Calculated properties

* ordered KTa0.5Nb0.5O3 (Imm2): HSE06+BSE ground-state direct-exciton binding energy 0.414 eV, index of refraction at 589 nm (excitons included) 2.328 [experimental value: KTa0.5Nb0.5O3 (alloy): refractive index 2.275 (film, at 488 nm)]
* tetragonal molybdenum monoboride, uniaxial [001] strain of -1.5%: DFT-HSE06 cell volume per atom 10.1 Å^3/atom [experimental value: unstrained MoB (I41/amd): volume 10.23 Å³/atom (diffraction)]
* AlAu6La2 (P-3m1), under uniaxial strain of +1.6% in the [0001] direction, other dimensions fixed: MACE-MPA-0 (machine-learned potential) strain energy per atom 1.841 meV atom⁻¹, uniaxial normal stress (compression negative) 1.619 GPa
* B2Fe2Pt (P4/mbm): DFT-r2SCAN DOS within ~0.2 eV of E_F 0.568 states/eV per atom, spin polarization ratio near the Fermi energy -44.65 %, largest local magnetic moment (spin contribution) 2.727 μ_B
* AsNaRh (P213): DFT-r2SCAN DOS within ~0.4 eV of E_F 0.560 states/eV per atom
* Al2CaO6Zr (R3): GAM hole effective mass (harmonic mean over directions) 1.994 m0
* CrNi5Ti6 (Cmmm): DFT-PBEsol ΔH_f -0.33 eV atom⁻¹
* BaAg2SiS3Se (Cmc21): DFT-PBEsol hole effective mass (harmonic mean over directions) 0.447 m0, highest Gamma-point phonon wavenumber of the calculated cell 515.0 cm^-1, relative energy E_rel (reference: Cm ordering) -0.522 meV atom⁻¹
* TaIr (Cmcm): DFT-HSE06 ΔH_f -0.77 eV atom⁻¹
* CrFe4Rh (F-43m), (001) biaxial strain, ε = +0.75%: PBEsol+DMFT maximum long-time d-shell magnetic moment in the paramagnetic phase 1.492 μ_B, largest instantaneous d-shell moment m_inst 2.671 μ_B, QP mass enhancement 2.885
* BaNb2O9Sb2 (I4/mmm): rev-vdW-DF2 photon energy at which the absorption coefficient reaches 10 μm⁻¹ 2.981 eV, optical reflectance for 589 nm light 25.11 %, RI at 589 nm 3.008, optical constant k at λ = 589 nm 0.044, RI at 193 nm 1.613, optical constant k at λ = 193 nm 1.598
* CrCuGa2Ir2Ti2 (P-4m2), uniaxial [100] strain of +1%: DFT-PBEsol DOS within ~0.2 eV of E_F 0.524 states/eV per atom, spin polarization ratio near the Fermi energy -42.50 %, largest local magnetic moment (spin contribution) 1.331 μ_B, strain energy per atom 0.769 meV atom⁻¹, uniaxial normal stress (compression negative) 2.095 GPa